First-principles data

| Formula | Symmetry | Case | Theory | Remark | Result | experiment |
|---|---|---|---|---|---|---|
| Hf3N2O3 | Cmcm | -2.25% uniaxial strain along [100] | PBE0@PBE | - | calculated smallest direct gap 5.635 eV | - |
| niobium phosphide NbP | P-6m2, #187 | - | revPBE | - | formation energy -0.99 eV/atom | - |
| Cs2SiF6 | Fm-3m | - | r2SCAN | - | density 3.863 g/cm³; mean distance to the nearest neighbour 2.030 Å; lattice constant a 8.885 Å; mean distance from the Cs site to its 12 nearest neighbours 3.184 Å | a = 8.87 Å (K2PtCl6 type) |
| Mg2CdZn3O6 | P3m1 | +2% biaxial strain in the (11-20) plane | PBE+D3 | - | calculated band gap 1.00 eV | - |
| Heusler MnFe₂Si | - | - | PBEsol | - | lattice constant a 5.522 Å; density 7.683 g/cm³; mean distance to the nearest neighbour 2.391 Å | a = 5.671 Å (experiment) |
| FeCo₉ intermetallic | Amm2, #38 | P = 6 GPa | PBE | - | lattice constant a 4.023 Å; lattice constant b 2.476 Å; lattice constant c 21.41 Å; density 9.128 g/cm³; mean distance to the nearest neighbour 2.461 Å; shortest distance from Fe to its first shell of neighbours 2.472 Å | - |
| tetragonal BiOCl | - | P = 2 GPa | LDA | - | calculated band gap 2.55 eV | BiOCl (P4/nmm) at ambient pressure: band gap = 3.23 eV (powder, diffuse reflectance) |
| ordered Ge₀.₇₅Si₀.₂₅ | P3m1, #156 | uniaxial [0001] strain of -1.5% | PET-MAD-S 1.6 (machine-learned potential) | - | volume 21.9 Å³/atom | - |
| tungsten molybdenum nitride W₂MoN₃ | P-6m2, #187 | uniaxial ε_[1-100] = -3%, ε⊥ = 0 | PBEsol | - | mean distance to the nearest neighbour 2.134 Å; shortest distance from Mo to its first shell of neighbours 2.180 Å; longest distance from Mo to its first shell of neighbours 2.200 Å | - |
| Ta₄Ti₂C₃N₃ | P-62m, #189 | - | SevenNet-l3i5 (machine-learned potential) | - | elastic constant C44 108.4 GPa | - |
| cadmium indium tin oxide CdIn₂SnO₆ | P-6m2, #187 | cell parameters taken from CdIn₂GeO₆ | r2SCAN | - | density of states within about 0.2 eV of the Fermi level 0.099 states/eV per atom | - |
| ordered Al₀.₂₅Ga₀.₇₅P | P-43m, #215 | - | PBE0 | - | calculated band gap 2.89 eV | - |
| orthorhombic tridymite (SiO₂) | C222₁, #20 | under biaxial strain of +2% in the (001) plane | PBE | doubtful | hole mass (harmonic mean over directions) 2.680 m_e | - |
| ordered Si₀.₅Ge₀.₅ | R-3m, #166 | - | PBEsol | - | calculated smallest direct gap 0.462 eV | - |
| In₂NP | R3m, #160 | - | LDA | - | volume 19.8 Å³/atom | - |
| Sc₂Ga₂SbN₅ | I-4m2, #119 | - | HSEsol | - | calculated smallest direct gap 1.211 eV | - |
| Ga₂AlP₂Sb | P3m1, #156 | - | LDA | - | lowest optical phonon at the zone centre (negative if imaginary) 54.15 cm⁻¹ | - |
| GeSi₂N₄ | Imma, #74 | - | LDA | - | calculated band gap 1.78 eV | - |
| C15 CaPd₂ | - | P = 4.5 GPa | r2SCAN | - | density of states within about 0.2 eV of the Fermi level 0.502 states/eV per atom | - |
| ZrGeO₄ | I-4m2, #119 | under biaxial strain of +4.5% in the (110) plane | GW (G0W0 from PBE) | - | calculated band gap 4.45 eV | - |
| TiHfS₂Se₂ | - | 2D sheet | PBEsol | - | formation energy -1.17 eV/atom | - |
| MoSTe | R3m, #160 | - | rVV10 | - | volume 22.1 Å³/atom | - |
| scandium titanium oxide Sc₂Ti₂O₇ | C2/m, #12 | uniaxial ε_[100] = +1.5%, ε⊥ = 0 | r2SCAN | doubtful | hole mass (harmonic mean over directions) 1.440 m_e | - |
| Ca₂NH | P-3m1, #164 | under +4.5% shear between [11-20] and [1-100] | HSE06@PBE | - | calculated band gap 2.62 eV | - |